Calculated properties

crystal  space group  case  method  average volume per atom [A^3/atom]  expt.
AuCdSn  F-43m  -  r2SCAN  23  -
SBr₃  No. 221  -  r2SCAN+D4  32  -
CsAu3S2  P-3m1  -  r2SCAN+rVV10  28  volume 28.11 Å³/atom (diffraction)
La3Pt2Sn3  Cmcm  -  r2SCAN  26  -
PtKAs  No. 198  -  r2SCAN+rVV10  25  -
In₂PdI₈  No. 12  -  optB86b-vdW  41  -
SrYbF4  I41/amd  -  r2SCAN  15  -
TlNb6S8  P-6  -  r2SCAN  18  -
TcCoBi₂O₆  No. 146  -  r2SCAN  13  -
HfBr₂Cl  No. 38  -  HSEsol  32  -
UY₃O₆  No. 148  -  r2SCAN+U  16  -
monoclinic FePO₄  -  -  r2SCAN+U  14  volume 13.69 Å³/atom (295 K, diffraction)
TiLiNaO₃  No. 12  -  HSE06  10  -
Al₂BO₃F₃  No. 155  -  r2SCAN+rVV10  9  -
TiKCl₃  No. 62  -  r2SCAN  26  -
pyrite-type NiSe₂  No. 205  spin-unpolarized  r2SCAN  17  NiSe2 (Pa-3): volume 17.65 Å³/atom (diffraction)
PbLiH₃  No. 221  -  r2SCAN  11  -
ScCuSrS₃  No. 63  -  vdW-DF3-opt2  20  -
BeK₄P₂  No. 166  -  LAK  32  volume 32.36 Å³/atom (diffraction)
Bi₂Cd₂Rb  No. 62  -  LDA  31  -
CdCsBr₃  No. 194  -  PBE  37  CdCsBr3 (P63mc): volume 34.87 Å³/atom (293 K, diffraction)
cubic CoO  No. 225  -  r2SCAN  9  volume 9.65 Å³/atom (diffraction)
RbLiSi2O5  P21  -  r2SCAN  14  -
Ni₄UB₂  No. 136  -  r2SCAN  11  -